Calculated properties

crystal; symmetry; theory; result; expt.
KCuSe2; P4/mbm; HSE06; computed band gap 1.1 eV; -
RbBiS2; R-3m; HSE06; computed band gap 2.0 eV; band gap 1.36 eV (300 K, thermal gap)
Tl2OsO5; Pnma; r²SCAN; "density 8.21 g/cm³; energy above competing phases 48 meV/atom; cohesive energy 4.28 eV/atom"; -
In4Se5S; C2/m; r2SCAN+rVV10; "density 5.88 g/cm³; cohesive energy 3.35 eV/atom"; -